Relaxed structures from a DFT study of Co on Nb's site in LiNbO3 (R3c)

They can include metastable forms and reference structures, such as a clean host or a free molecule. Learned potentials proposed many of the starting structures, and made any amorphous part.

A periodic cell (1 Co, 16 Li, 15 Nb and 48 O atoms, charge -2, net moment 2 μB), relaxed in DD-RSH-CAM with forces of up to 0.13 eV/Å left:
80
Lattice="-5.1376 -8.8986 0 -10.2753 0 0 -5.1376 -2.9662 -9.2559" pbc="T T T"
Li -10.265 -11.809 -9.129
Nb -17.969 -10.356 -8.563
Nb -12.844 -10.393 -8.541
Nb -15.405 -5.879 -8.513
Nb -10.272 -5.929 -8.526
O -14.479 -10.608 -7.672
O -9.282 -10.579 -7.713
O -17.338 -8.835 -7.682
O -12.255 -8.849 -7.687
O -14.409 -7.202 -7.659
O -9.273 -7.231 -7.661
O -11.891 -6.155 -7.652
O -6.757 -6.157 -7.667
O -9.651 -4.42 -7.656
O -11.818 -2.76 -7.681
O -14.848 -4.382 -7.587
O -6.706 -2.732 -7.633
Li -15.416 -8.894 -6.969
Li -10.306 -9.046 -6.916
Li -7.581 -4.404 -6.874
Li -12.923 -4.33 -6.869
Co -5.135 -2.95 -6.301
Nb -12.846 -7.415 -6.23
Nb -7.719 -7.424 -6.229
Nb -10.276 -2.966 -6.232
O -10.841 -10.365 -5.369
O -16.039 -10.344 -5.354
O -13.862 -8.719 -5.363
O -8.681 -8.741 -5.355
O -11.235 -7.68 -5.367
O -8.358 -5.939 -5.352
O -11.287 -4.25 -5.372
O -16.365 -7.64 -5.344
O -13.472 -5.926 -5.337
O -6.254 -4.319 -5.292
O -13.76 -3.239 -5.303
O -8.674 -3.173 -5.333
Li -5.159 -5.879 -4.695
Li -12.884 -1.537 -4.716
Li -7.626 -1.526 -4.73
Li -10.287 -5.927 -4.55
Nb -10.282 -8.994 -3.962
Nb -12.921 -4.359 -3.972
Nb -7.586 -4.449 -3.978
Nb -15.411 -8.9 -3.915
O -11.911 -9.171 -3.056
O -9.689 -7.445 -3.084
O -11.834 -5.707 -3.075
O -9.333 -4.733 -3.065
O -6.755 -9.122 -3.026
O -14.79 -7.395 -3.03
O -6.698 -5.776 -2.994
O -4.213 -4.677 -3.02
O -12.216 -2.917 -3.008
O -7.099 -2.949 -2.995
O -9.286 -1.299 -3.023
O -4.127 -1.324 -3.012
Li -12.776 -7.356 -2.357
Li -10.244 -3.04 -2.36
Li -7.777 -7.401 -2.332
Li -5.144 -2.973 -2.31
Nb -10.283 -5.877 -1.685
Nb -5.145 -5.935 -1.599
Nb -7.707 -1.472 -1.608
Nb -2.553 -1.488 -1.597
O -11.303 -7.202 -0.783
O -8.672 -6.186 -0.754
O -13.45 -8.865 -0.727
O -8.319 -8.867 -0.725
O -6.128 -7.229 -0.696
O -13.788 -6.14 -0.736
O -10.868 -4.388 -0.735
O -5.75 -4.415 -0.715
O -8.721 -2.75 -0.695
O -3.569 -2.77 -0.711
O -11.226 -1.682 -0.679
O -6.089 -1.714 -0.714
Li -10.295 -8.837 -0.038
Li -7.743 -4.482 -0.029
Li -12.79 -4.446 -0.016

A periodic cell (1 Co, 16 Li, 15 Nb and 48 O atoms, charge -2, net moment 4 μB), relaxed in DD-RSH-CAM with forces of up to 0.20 eV/Å left:
80
Lattice="-5.1376 -8.8986 0 -10.2753 0 0 -5.1376 -2.9662 -9.2559" pbc="T T T"
Li -5.141 -2.947 -9.109
Nb -17.985 -10.374 -8.545
Nb -12.85 -10.391 -8.545
Nb -15.404 -5.897 -8.522
Nb -10.276 -5.928 -8.523
O -14.488 -10.604 -7.674
O -9.295 -10.602 -7.675
O -17.348 -8.851 -7.672
O -12.246 -8.854 -7.679
O -14.409 -7.221 -7.661
O -9.279 -7.232 -7.656
O -11.895 -6.15 -7.651
O -6.764 -6.171 -7.667
O -9.644 -4.424 -7.652
O -11.819 -2.77 -7.676
O -6.729 -2.755 -7.666
O -14.832 -4.406 -7.633
Li -15.412 -8.9 -6.983
Li -10.296 -9.003 -6.935
Li -7.595 -4.419 -6.915
Li -12.935 -4.343 -6.902
Co -5.172 -2.917 -6.258
Nb -12.845 -7.416 -6.229
Nb -7.713 -7.421 -6.23
Nb -10.272 -2.966 -6.228
O -13.854 -8.723 -5.355
O -8.687 -8.731 -5.353
O -11.233 -7.654 -5.354
O -8.342 -5.929 -5.351
O -11.263 -4.26 -5.358
O -16.038 -10.347 -5.348
O -10.855 -10.333 -5.346
O -16.361 -7.639 -5.339
O -13.475 -5.936 -5.33
O -6.219 -4.288 -5.307
O -13.748 -3.261 -5.307
O -8.668 -3.163 -5.332
Li -12.793 -10.396 -4.696
Li -5.148 -5.875 -4.698
Li -12.881 -1.532 -4.718
Li -10.285 -5.913 -4.583
Nb -10.285 -8.969 -3.954
Nb -12.913 -4.361 -3.974
Nb -7.592 -4.439 -3.976
Nb -15.412 -8.896 -3.914
O -9.672 -7.425 -3.072
O -11.82 -5.717 -3.075
O -9.308 -4.712 -3.07
O -11.907 -9.149 -3.035
O -6.752 -9.118 -3.024
O -14.785 -7.396 -3.025
O -6.687 -5.764 -3.003
O -4.197 -4.684 -3.003
O -12.215 -2.916 -3.006
O -7.088 -2.934 -3.001
O -9.279 -1.298 -3.027
O -4.128 -1.315 -3.016
Li -12.785 -7.363 -2.358
Li -10.245 -3.027 -2.37
Li -7.757 -7.394 -2.331
Li -5.137 -2.97 -2.324
Nb -10.29 -5.897 -1.684
Nb -5.146 -5.936 -1.596
Nb -7.709 -1.476 -1.602
Nb -2.559 -1.487 -1.599
O -11.302 -7.209 -0.771
O -8.666 -6.181 -0.756
O -13.456 -8.871 -0.713
O -8.332 -8.867 -0.73
O -6.14 -7.228 -0.707
O -13.791 -6.152 -0.716
O -10.876 -4.397 -0.744
O -5.754 -4.418 -0.711
O -8.718 -2.768 -0.709
O -3.575 -2.773 -0.713
O -11.232 -1.696 -0.688
O -6.09 -1.712 -0.709
Li -10.297 -8.845 -0.046
Li -7.737 -4.486 -0.045
Li -12.807 -4.449 -0.03

A periodic cell (1 Co, 16 Li, 15 Nb and 48 O atoms, net moment 4 μB), relaxed in DD-RSH-CAM with forces of up to 0.10 eV/Å left:
80
Lattice="-5.1376 -8.8986 0 -10.2753 0 0 -5.1376 -2.9662 -9.2559" pbc="T T T"
Li -10.271 -11.846 -9.203
Nb -10.252 -5.926 -8.558
Nb -18.036 -10.391 -8.52
Nb -12.845 -10.401 -8.531
Nb -15.4 -5.935 -8.534
O -14.494 -10.625 -7.669
O -17.393 -8.876 -7.651
O -14.383 -7.24 -7.659
O -9.249 -7.224 -7.682
O -11.88 -6.21 -7.679
O -6.747 -6.183 -7.663
O -14.76 -4.451 -7.665
O -11.867 -2.79 -7.671
O -6.735 -2.814 -7.715
O -9.362 -10.651 -7.641
O -12.206 -8.909 -7.622
O -9.683 -4.424 -7.649
Li -12.792 -4.545 -7.081
Li -15.434 -8.897 -6.974
Li -10.201 -8.897 -7.04
Li -7.684 -4.452 -6.915
Co -5.242 -3.087 -6.412
Nb -12.846 -7.43 -6.234
Nb -7.711 -7.415 -6.231
Nb -10.298 -2.931 -6.241
O -16.046 -10.324 -5.361
O -8.749 -8.698 -5.362
O -13.426 -5.895 -5.365
O -8.326 -5.898 -5.367
O -11.381 -4.215 -5.377
O -6.194 -4.238 -5.361
O -11.027 -10.382 -5.295
O -13.869 -8.703 -5.349
O -11.223 -7.704 -5.333
O -16.369 -7.636 -5.34
O -8.72 -3.196 -5.331
O -13.851 -3.075 -5.263
Li -5.136 -5.853 -4.694
Li -7.711 -10.304 -4.622
Li -10.209 -5.878 -4.624
Li -7.789 -1.497 -4.578
Nb -7.639 -4.43 -3.952
Nb -15.411 -8.876 -3.918
Nb -10.263 -8.844 -3.879
Nb -12.792 -4.484 -3.884
O -6.767 -9.141 -3.051
O -9.299 -4.702 -3.06
O -4.173 -4.678 -3.061
O -4.14 -1.315 -3.089
O -11.877 -9.102 -2.993
O -14.797 -7.379 -3.028
O -9.615 -7.379 -2.998
O -11.809 -5.769 -3.029
O -6.676 -5.735 -3.038
O -12.214 -2.954 -3.013
O -7.093 -2.901 -3.041
O -9.256 -1.275 -3.05
Li -12.826 -7.416 -2.253
Li -7.668 -7.405 -2.309
Li -10.227 -2.983 -2.347
Li -5.128 -2.969 -2.336
Nb -10.238 -5.914 -1.578
Nb -5.142 -5.931 -1.609
Nb -7.702 -1.473 -1.6
Nb -2.554 -1.482 -1.604
O -13.458 -8.852 -0.72
O -8.325 -8.861 -0.747
O -11.273 -7.192 -0.716
O -6.152 -7.212 -0.725
O -13.801 -6.171 -0.71
O -8.63 -6.142 -0.697
O -10.875 -4.404 -0.725
O -5.74 -4.409 -0.743
O -8.716 -2.76 -0.727
O -3.587 -2.768 -0.734
O -11.235 -1.714 -0.71
O -6.091 -1.711 -0.708
Li -10.3 -8.866 -0.022
Li -12.828 -4.459 -0.006
Li -7.685 -4.44 -0.017

A periodic cell (1 Co, 16 Li, 15 Nb and 48 O atoms, charge -4, net moment 2 μB), relaxed in DD-RSH-CAM with forces of up to 0.15 eV/Å left:
80
Lattice="-5.1376 -8.8986 0 -10.2753 0 0 -5.1376 -2.9662 -9.2559" pbc="T T T"
Li -5.132 -2.957 -9.071
Nb -18.041 -10.443 -8.578
Nb -12.875 -10.371 -8.557
Nb -15.333 -5.921 -8.565
Nb -10.292 -5.908 -8.528
O -14.507 -10.587 -7.671
O -9.328 -10.55 -7.662
O -17.367 -8.855 -7.676
O -12.235 -8.853 -7.663
O -9.301 -7.217 -7.667
O -6.769 -6.193 -7.692
O -11.912 -6.133 -7.653
O -6.793 -2.77 -7.739
O -14.406 -7.261 -7.633
O -14.813 -4.449 -7.634
O -9.643 -4.416 -7.647
O -11.824 -2.773 -7.629
Li -15.45 -8.907 -7.004
Li -10.317 -9.043 -6.903
Li -7.529 -4.435 -6.927
Li -12.961 -4.322 -6.89
Nb -7.687 -7.429 -6.289
Co -5.143 -2.955 -6.315
Nb -12.845 -7.407 -6.224
Nb -10.275 -2.976 -6.219
O -8.676 -8.717 -5.363
O -11.225 -7.597 -5.363
O -8.339 -5.944 -5.378
O -16.029 -10.351 -5.327
O -10.892 -10.248 -5.3
O -13.836 -8.721 -5.335
O -16.343 -7.656 -5.342
O -13.487 -5.926 -5.331
O -11.21 -4.284 -5.331
O -6.24 -4.34 -5.293
O -13.622 -3.243 -5.27
O -8.65 -3.145 -5.342
Li -18.011 -10.407 -4.716
Li -12.762 -10.404 -4.716
Li -5.154 -5.879 -4.715
Li -10.247 -5.949 -4.565
Nb -10.306 -9.002 -4.001
Nb -7.581 -4.459 -3.998
Nb -12.902 -4.338 -3.96
Nb -15.408 -8.888 -3.912
O -9.663 -7.39 -3.08
O -11.825 -5.736 -3.068
O -9.319 -4.709 -3.08
O -11.903 -9.075 -3.042
O -6.748 -9.115 -3.025
O -14.777 -7.393 -3.02
O -6.688 -5.791 -3.002
O -4.207 -4.664 -3.012
O -7.065 -2.982 -3.003
O -12.18 -2.928 -2.959
O -9.276 -1.291 -3.015
O -4.115 -1.318 -3.028
Li -7.799 -7.396 -2.351
Li -12.781 -7.357 -2.321
Li -10.219 -3.068 -2.309
Li -5.141 -2.956 -2.327
Nb -10.294 -5.932 -1.724
Nb -7.664 -1.467 -1.667
Nb -5.155 -5.923 -1.595
Nb -2.567 -1.482 -1.588
O -8.364 -8.857 -0.754
O -11.291 -7.219 -0.768
O -8.658 -6.176 -0.76
O -10.894 -4.432 -0.758
O -6.135 -7.214 -0.707
O -13.803 -6.109 -0.724
O -5.776 -4.405 -0.713
O -8.809 -2.814 -0.688
O -3.582 -2.775 -0.712
O -11.262 -1.667 -0.664
O -6.061 -1.691 -0.693
O -13.493 -8.812 -0.604
Li -7.772 -4.473 -0.071
Li -10.318 -8.838 -0.045
Li -12.77 -4.459 -0.018

A periodic cell (1 Co, 16 Li, 15 Nb and 48 O atoms, charge -4, net moment 2 μB), relaxed in DD-RSH-CAM with forces of up to 0.17 eV/Å left:
80
Lattice="-5.1376 -8.8986 0 -10.2753 0 0 -5.1376 -2.9662 -9.2559" pbc="T T T"
Li -5.127 -2.96 -9.073
Nb -18.038 -10.44 -8.582
Nb -12.866 -10.375 -8.554
Nb -15.331 -5.929 -8.571
Nb -10.292 -5.914 -8.531
O -14.5 -10.588 -7.67
O -9.325 -10.534 -7.673
O -17.366 -8.851 -7.679
O -12.237 -8.854 -7.664
O -9.301 -7.218 -7.669
O -6.766 -6.2 -7.695
O -11.909 -6.143 -7.658
O -14.781 -4.47 -7.668
O -9.649 -4.414 -7.653
O -6.779 -2.771 -7.727
O -14.403 -7.27 -7.641
O -11.824 -2.771 -7.636
Li -15.454 -8.908 -7.008
Li -10.316 -9.038 -6.891
Li -7.523 -4.447 -6.927
Li -12.952 -4.322 -6.888
Nb -7.689 -7.43 -6.285
Co -5.137 -2.96 -6.267
Nb -12.845 -7.404 -6.227
Nb -10.271 -2.977 -6.223
O -8.679 -8.715 -5.361
O -11.23 -7.581 -5.364
O -8.343 -5.945 -5.377
O -16.031 -10.354 -5.332
O -10.92 -10.193 -5.287
O -13.838 -8.717 -5.333
O -16.345 -7.657 -5.343
O -13.488 -5.919 -5.335
O -6.253 -4.365 -5.294
O -11.215 -4.28 -5.334
O -13.623 -3.243 -5.277
O -8.651 -3.148 -5.343
Li -18.018 -10.404 -4.719
Li -12.772 -10.394 -4.709
Li -5.155 -5.884 -4.711
Li -10.246 -5.941 -4.559
Nb -10.314 -8.989 -3.984
Nb -7.59 -4.463 -3.99
Nb -12.899 -4.346 -3.959
Nb -15.408 -8.889 -3.914
O -9.655 -7.374 -3.079
O -11.828 -5.741 -3.067
O -9.325 -4.708 -3.081
O -11.906 -9.068 -3.02
O -6.751 -9.116 -3.027
O -14.779 -7.391 -3.02
O -6.687 -5.793 -2.996
O -4.207 -4.663 -3.013
O -7.069 -2.981 -3.004
O -12.19 -2.929 -2.962
O -9.281 -1.295 -3.028
O -4.119 -1.314 -3.021
Li -12.78 -7.359 -2.316
Li -7.798 -7.391 -2.345
Li -10.218 -3.07 -2.309
Li -5.142 -2.957 -2.322
Nb -10.292 -5.935 -1.718
Nb -7.667 -1.465 -1.662
Nb -5.151 -5.929 -1.596
Nb -2.568 -1.481 -1.591
O -11.287 -7.221 -0.767
O -8.654 -6.177 -0.759
O -10.898 -4.432 -0.771
O -8.356 -8.853 -0.748
O -6.131 -7.218 -0.703
O -13.795 -6.11 -0.731
O -5.773 -4.407 -0.718
O -8.807 -2.824 -0.707
O -3.585 -2.775 -0.714
O -11.262 -1.673 -0.671
O -6.067 -1.693 -0.695
O -13.5 -8.81 -0.616
Li -7.77 -4.471 -0.078
Li -10.313 -8.839 -0.045
Li -12.763 -4.464 -0.004

A periodic cell (1 Co, 16 Li, 15 Nb and 48 O atoms, charge -1, net moment 3 μB), relaxed in DD-RSH-CAM with forces of up to 0.15 eV/Å left:
80
Lattice="-5.1376 -8.8986 0 -10.2753 0 0 -5.1376 -2.9662 -9.2559" pbc="T T T"
Li -5.115 -2.951 -9.169
Nb -17.986 -10.374 -8.549
Nb -12.805 -10.422 -8.522
Nb -15.406 -5.938 -8.54
Nb -10.273 -5.911 -8.541
O -14.45 -10.629 -7.665
O -9.303 -10.608 -7.663
O -17.366 -8.857 -7.665
O -12.198 -8.892 -7.654
O -14.393 -7.25 -7.673
O -9.252 -7.224 -7.685
O -11.88 -6.188 -7.657
O -6.749 -6.177 -7.653
O -14.784 -4.451 -7.678
O -9.652 -4.422 -7.654
O -11.809 -2.766 -7.694
O -6.655 -2.78 -7.645
Li -10.194 -8.884 -7.071
Li -15.423 -8.915 -6.969
Li -12.871 -4.393 -6.913
Li -7.602 -4.43 -6.88
Co -5.067 -3.065 -6.348
Nb -12.857 -7.438 -6.241
Nb -7.729 -7.419 -6.229
Nb -10.282 -2.957 -6.235
O -16.046 -10.343 -5.358
O -13.874 -8.725 -5.365
O -8.758 -8.732 -5.382
O -11.232 -7.737 -5.352
O -11.304 -4.248 -5.382
O -13.816 -3.26 -5.354
O -11.019 -10.419 -5.256
O -16.381 -7.653 -5.335
O -13.451 -5.948 -5.345
O -8.354 -5.931 -5.348
O -6.235 -4.305 -5.316
O -8.691 -3.191 -5.321
Li -5.161 -5.888 -4.683
Li -2.664 -1.534 -4.73
Li -10.268 -5.825 -4.566
Li -7.798 -1.501 -4.597
Nb -12.891 -4.399 -3.958
Nb -7.587 -4.428 -3.977
Nb -15.43 -8.885 -3.916
Nb -10.274 -8.847 -3.881
O -11.824 -5.699 -3.082
O -9.314 -4.706 -3.051
O -9.26 -1.284 -3.052
O -4.153 -1.293 -3.059
O -11.888 -9.091 -2.991
O -6.763 -9.119 -3.022
O -14.8 -7.389 -3.035
O -9.623 -7.372 -3.019
O -6.692 -5.754 -3.003
O -4.199 -4.692 -3.025
O -12.247 -2.91 -3.046
O -7.084 -2.907 -3.025
Li -10.24 -3.004 -2.389
Li -7.697 -7.383 -2.273
Li -12.801 -7.344 -2.306
Li -5.132 -2.958 -2.319
Nb -10.244 -5.866 -1.633
Nb -5.149 -5.928 -1.605
Nb -7.714 -1.472 -1.597
Nb -2.555 -1.483 -1.609
O -11.297 -7.177 -0.765
O -13.467 -8.865 -0.713
O -8.314 -8.862 -0.724
O -6.148 -7.23 -0.715
O -13.8 -6.162 -0.722
O -8.658 -6.155 -0.702
O -10.898 -4.378 -0.734
O -5.75 -4.414 -0.723
O -8.716 -2.771 -0.731
O -3.594 -2.765 -0.741
O -11.242 -1.71 -0.704
O -6.095 -1.709 -0.703
Li -10.288 -8.831 -0.024
Li -7.703 -4.473 -0.02
Li -12.84 -4.448 -0.01

A periodic cell (1 Co, 16 Li, 15 Nb and 48 O atoms, charge +1, net moment 5 μB), relaxed in DD-RSH-CAM with forces of up to 0.16 eV/Å left:
80
Lattice="-5.1376 -8.8986 0 -10.2753 0 0 -5.1376 -2.9662 -9.2559" pbc="T T T"
Nb -10.271 -5.925 -8.565
Nb -17.993 -10.355 -8.539
Nb -12.819 -10.41 -8.518
Nb -15.397 -5.885 -8.518
O -9.339 -10.527 -7.741
O -17.358 -8.824 -7.656
O -9.23 -7.186 -7.677
O -11.881 -6.209 -7.674
O -9.702 -4.404 -7.669
O -14.454 -10.639 -7.646
O -12.207 -8.907 -7.626
O -14.383 -7.192 -7.645
O -6.73 -6.109 -7.625
O -14.783 -4.356 -7.639
O -11.874 -2.761 -7.638
O -6.679 -2.813 -7.636
Li -10.199 -8.834 -7.076
Li -15.405 -8.889 -6.966
Li -12.797 -4.525 -7.037
Li -7.816 -4.435 -7.021
Co -5.156 -2.976 -6.525
Nb -12.847 -7.438 -6.23
Nb -7.685 -7.416 -6.237
Nb -10.305 -2.945 -6.233
O -10.968 -10.534 -5.378
O -13.862 -8.712 -5.354
O -8.74 -8.681 -5.365
O -8.279 -5.864 -5.35
O -11.386 -4.226 -5.364
O -13.926 -3.101 -5.364
O -16.034 -10.332 -5.348
O -11.21 -7.712 -5.346
O -16.359 -7.647 -5.34
O -13.415 -5.906 -5.349
O -8.707 -3.243 -5.337
O -6.073 -4.365 -5.249
Li -10.28 -5.909 -4.682
Li -7.716 -10.317 -4.606
Li -15.347 -5.974 -4.622
Li -7.78 -1.541 -4.6
Nb -15.412 -8.897 -3.91
Nb -10.241 -8.827 -3.892
Nb -12.809 -4.509 -3.882
Nb -7.765 -4.49 -3.868
O -11.872 -9.15 -3.063
O -4.219 -4.674 -3.097
O -7.093 -2.95 -3.074
O -4.131 -1.306 -3.1
O -6.763 -9.141 -3.045
O -14.81 -7.375 -3.043
O -9.638 -7.376 -2.985
O -11.841 -5.766 -2.992
O -6.755 -5.753 -2.973
O -9.388 -4.689 -3.003
O -12.247 -2.952 -3.043
O -9.257 -1.293 -3.046
Li -5.137 -2.967 -2.356
Li -12.852 -7.438 -2.293
Li -7.669 -7.435 -2.276
Li -10.283 -2.941 -2.315
Nb -5.139 -5.93 -1.605
Nb -7.694 -1.47 -1.616
Nb -2.566 -1.486 -1.612
Nb -10.259 -5.908 -1.519
O -13.428 -8.846 -0.751
O -8.303 -8.868 -0.718
O -11.265 -7.22 -0.706
O -6.141 -7.219 -0.711
O -8.649 -6.154 -0.655
O -13.783 -6.141 -0.747
O -10.884 -4.4 -0.662
O -5.741 -4.412 -0.726
O -3.58 -2.769 -0.735
O -8.712 -2.741 -0.706
O -11.227 -1.722 -0.728
O -6.08 -1.717 -0.733
Li -15.371 -8.856 -0.021
Li -10.275 -8.898 -0.014
Li -7.694 -4.433 -0.004
Li -2.57 -4.431 -0.015

A periodic cell (1 Co, 16 Li, 15 Nb and 48 O atoms, charge +1, net moment 7 μB), relaxed in DD-RSH-CAM with forces of up to 0.17 eV/Å left:
80
Lattice="-5.1376 -8.8986 0 -10.2753 0 0 -5.1376 -2.9662 -9.2559" pbc="T T T"
Nb -10.273 -5.93 -8.57
Nb -18.002 -10.371 -8.527
Nb -12.84 -10.406 -8.524
Nb -15.392 -5.914 -8.529
O -14.481 -10.631 -7.656
O -9.358 -10.58 -7.677
O -17.377 -8.845 -7.651
O -14.385 -7.224 -7.657
O -9.231 -7.189 -7.675
O -11.883 -6.214 -7.68
O -14.742 -4.408 -7.669
O -9.71 -4.404 -7.67
O -6.728 -2.824 -7.658
O -12.206 -8.908 -7.63
O -6.73 -6.119 -7.627
O -11.883 -2.77 -7.634
Li -10.197 -8.824 -7.08
Li -15.417 -8.894 -6.957
Li -12.779 -4.548 -7.046
Li -7.83 -4.444 -7.047
Co -5.141 -2.974 -6.525
Nb -12.852 -7.443 -6.237
Nb -7.681 -7.409 -6.236
Nb -10.294 -2.937 -6.232
O -13.867 -8.711 -5.351
O -8.737 -8.665 -5.355
O -13.41 -5.904 -5.357
O -8.27 -5.848 -5.358
O -11.365 -4.23 -5.365
O -8.688 -3.232 -5.351
O -10.968 -10.449 -5.314
O -16.032 -10.333 -5.345
O -11.214 -7.714 -5.346
O -16.355 -7.643 -5.341
O -6.018 -4.293 -5.32
O -13.839 -3.085 -5.313
Li -10.273 -5.916 -4.68
Li -7.714 -10.303 -4.586
Li -15.333 -5.955 -4.63
Li -7.771 -1.528 -4.593
Nb -15.41 -8.893 -3.912
Nb -10.257 -8.831 -3.882
Nb -12.796 -4.496 -3.881
Nb -7.779 -4.479 -3.876
O -4.209 -4.671 -3.102
O -7.084 -2.94 -3.092
O -4.127 -1.299 -3.088
O -11.877 -9.131 -3.026
O -6.76 -9.142 -3.042
O -14.809 -7.367 -3.041
O -9.639 -7.36 -2.993
O -11.834 -5.776 -2.995
O -6.742 -5.742 -3.006
O -9.379 -4.675 -3.011
O -12.231 -2.954 -3.023
O -9.253 -1.285 -3.044
Li -5.132 -2.965 -2.352
Li -12.857 -7.432 -2.27
Li -7.672 -7.426 -2.286
Li -10.282 -2.936 -2.304
Nb -5.147 -5.93 -1.607
Nb -7.703 -1.474 -1.609
Nb -2.564 -1.487 -1.605
Nb -10.276 -5.929 -1.531
O -13.443 -8.855 -0.728
O -8.314 -8.863 -0.733
O -11.285 -7.228 -0.685
O -6.151 -7.215 -0.721
O -13.801 -6.16 -0.725
O -8.654 -6.154 -0.676
O -10.897 -4.415 -0.681
O -5.744 -4.411 -0.734
O -8.714 -2.769 -0.736
O -3.585 -2.769 -0.731
O -11.228 -1.724 -0.722
O -6.088 -1.721 -0.729
Li -15.395 -8.869 -0.031
Li -7.694 -4.44 -0.005
Li -2.578 -4.44 -0.009
Li -5.142 -0.003 -0.01

A periodic cell (16 Li, 16 Nb and 48 O atoms), relaxed in DD-RSH-CAM with forces of up to 0.21 eV/Å left:
80
Lattice="-5.1376 -8.8986 0 -10.2753 0 0 -5.1376 -2.9662 -9.2559" pbc="T T T"
Nb -17.97 -10.368 -8.569
Nb -12.83 -10.369 -8.563
Nb -15.402 -5.915 -8.565
Nb -10.263 -5.921 -8.569
O -14.458 -10.611 -7.691
O -9.315 -10.607 -7.695
O -12.227 -8.851 -7.689
O -17.359 -8.849 -7.69
O -14.403 -7.213 -7.688
O -9.25 -7.209 -7.689
O -11.887 -6.173 -7.695
O -6.751 -6.154 -7.688
O -14.784 -4.398 -7.694
O -9.663 -4.404 -7.69
O -11.824 -2.76 -7.69
O -6.685 -2.76 -7.693
Li -15.402 -8.902 -6.979
Li -10.256 -8.875 -6.964
Li -12.815 -4.446 -6.963
Li -7.704 -4.438 -6.975
Nb -10.27 -2.955 -6.254
Nb -5.127 -2.947 -6.253
Nb -12.836 -7.404 -6.249
Nb -7.693 -7.404 -6.249
O -16.019 -10.336 -5.378
O -10.875 -10.334 -5.379
O -13.85 -8.697 -5.375
O -8.711 -8.694 -5.379
O -16.354 -7.635 -5.362
O -11.217 -7.64 -5.369
O -13.448 -5.885 -5.384
O -8.301 -5.885 -5.377
O -11.289 -4.246 -5.383
O -6.141 -4.237 -5.382
O -13.787 -3.186 -5.367
O -8.652 -3.195 -5.379
Li -17.977 -10.379 -4.659
Li -12.833 -10.36 -4.656
Li -15.402 -5.915 -4.654
Li -10.261 -5.915 -4.611
Nb -15.399 -8.885 -3.938
Nb -10.265 -8.884 -3.937
Nb -12.828 -4.437 -3.94
Nb -7.694 -4.433 -3.945
O -11.881 -9.122 -3.06
O -6.746 -9.13 -3.058
O -9.652 -7.367 -3.064
O -11.821 -5.731 -3.065
O -6.681 -5.719 -3.065
O -9.318 -4.683 -3.07
O -4.179 -4.689 -3.067
O -12.232 -2.925 -3.061
O -7.093 -2.91 -3.071
O -9.256 -1.275 -3.057
O -4.114 -1.276 -3.059
O -14.793 -7.377 -3.05
Li -5.119 -2.956 -2.35
Li -12.828 -7.419 -2.329
Li -7.68 -7.4 -2.325
Li -10.263 -2.949 -2.293
Nb -10.264 -5.915 -1.623
Nb -5.127 -5.916 -1.626
Nb -7.701 -1.478 -1.625
Nb -2.564 -1.466 -1.626
O -13.441 -8.85 -0.753
O -6.154 -7.208 -0.759
O -10.876 -4.399 -0.756
O -8.71 -2.765 -0.756
O -3.58 -2.76 -0.751
O -8.31 -8.849 -0.747
O -11.28 -7.207 -0.75
O -13.789 -6.16 -0.742
O -8.65 -6.149 -0.741
O -5.739 -4.404 -0.749
O -11.22 -1.708 -0.749
O -6.082 -1.711 -0.745
Li -15.393 -8.871 -0.056
Li -10.267 -8.872 -0.017
Li -12.828 -4.431 -0.013
Li -7.699 -4.438 -0.011

A periodic cell (1 Co, 16 Li, 15 Nb and 48 O atoms, charge +6, net moment 2 μB), relaxed in HSE06 with forces of up to 0.20 eV/Å left:
80
Lattice="-5.1376 -8.8986 0 -10.2753 0 0 -5.1376 -2.9662 -9.2559" pbc="T T T"
Li -10.332 -2.97 -9.174
Nb -15.149 -5.744 -9.077
Nb -18.041 -10.388 -8.507
Nb -12.978 -10.288 -8.497
Nb -10.28 -5.915 -8.531
O -14.406 -4.421 -7.96
O -9.426 -10.632 -7.762
Li -10.298 -8.911 -7.673
O -14.562 -10.545 -7.586
O -17.467 -8.815 -7.578
O -9.228 -7.169 -7.586
O -11.952 -6.275 -7.649
O -9.773 -4.395 -7.6
O -11.911 -2.779 -7.581
O -6.918 -2.806 -7.578
O -12.26 -8.844 -7.533
O -15.262 -6.822 -7.353
Co -5.296 -3.299 -7.177
O -6.155 -5.996 -7.123
Li -12.718 -4.572 -7.045
Li -15.563 -8.85 -6.835
Li -7.972 -4.306 -6.835
O -5.94 -4.968 -6.189
Nb -10.381 -2.905 -6.212
Nb -7.835 -7.588 -6.095
Nb -12.683 -7.416 -6.08
O -13.889 -8.642 -5.361
O -8.339 -5.924 -5.334
O -13.391 -5.845 -5.318
O -11.417 -4.2 -5.278
O -8.721 -3.284 -5.336
O -4.946 -2.573 -5.27
O -16.069 -10.345 -5.236
O -8.813 -8.872 -5.192
O -16.486 -7.727 -5.21
O -11.118 -7.597 -5.166
Li -10.255 -5.792 -5.164
O -3.787 -2.824 -5.166
Li -15.318 -5.975 -4.682
Li -7.961 -1.612 -4.616
Li -7.53 -10.253 -4.338
Nb -15.396 -8.853 -3.885
Nb -12.747 -4.608 -3.763
Nb -7.884 -4.513 -3.841
Nb -10.124 -8.678 -3.698
O -7.044 -2.936 -3.231
O -11.852 -9.139 -3.12
O -4.233 -4.672 -3.12
O -6.724 -5.722 -3.04
O -12.297 -2.953 -3.015
O -9.23 -1.301 -3.049
O -6.705 -9.144 -2.902
O -14.772 -7.388 -2.931
O -9.435 -4.625 -2.925
Li -10.355 -2.87 -2.942
O -4.139 -1.278 -2.91
O -9.49 -7.305 -2.767
O -11.84 -5.867 -2.843
Li -5.171 -3.047 -2.388
Li -12.898 -7.413 -2.2
Li -7.548 -7.389 -2.241
Nb -7.542 -1.406 -1.762
Nb -5.143 -5.881 -1.637
Nb -2.679 -1.44 -1.541
Nb -10.32 -5.877 -1.407
Li -15.363 -8.712 -0.856
O -8.529 -2.942 -0.864
O -13.374 -8.871 -0.82
O -6.215 -7.101 -0.687
O -13.819 -6.165 -0.682
O -5.678 -4.339 -0.724
O -6.035 -1.712 -0.74
O -11.162 -1.593 -0.683
O -8.357 -8.822 -0.644
O -11.262 -7.219 -0.591
O -11.014 -4.342 -0.581
O -3.491 -2.772 -0.56
O -8.684 -5.985 -0.508
Li -7.469 -4.489 -0.145
Li -2.67 -4.522 -0.035
